gray antimony (Sb), -1% biaxial strain in the (0001) plane
functional: PET-OMAD-S (machine-learned potential)
remark: without LO-TO splitting
highest zone-center phonon: 137 cm-1
experiment: unstrained Sb (rhombohedral beta-antimony, R-3m): highest zone-centre phonon 150.1 cm⁻¹ (Raman microscopy)

SnTiWTe6 in Cm
functional: PET-OMat-S (machine-learned potential)
volume: 29.1 Å³/atom